DFT results

At the AM05 level, cubic Al<sub>3</sub>ScN<sub>4</sub> in P-43m shows a formation enthalpy of -1.33 eV atom⁻¹.
At the HSE06@PBE level, monoclinic In<sub>5</sub>Ga<sub>3</sub>Se<sub>8</sub> in C2 (on the lattice of In5Ga3Te8) shows a theoretical energy band gap of 1.21 eV.
At the HSE06 level, wurtzite CdTe shows a theoretical energy band gap of 1.64 eV. Measurements on CdTe (P63mc) find a band gap of 1.47 eV (film, UV-Vis absorption).
At the LDA level, monoclinic Cu<sub>4</sub>InGa<sub>3</sub>O<sub>8</sub> in C2/m (+1.6% biaxial strain in the (001) plane, other dimensions held) shows a ⟨σ<sub>∥</sub>⟩ (tension positive) of 6.852 GPa.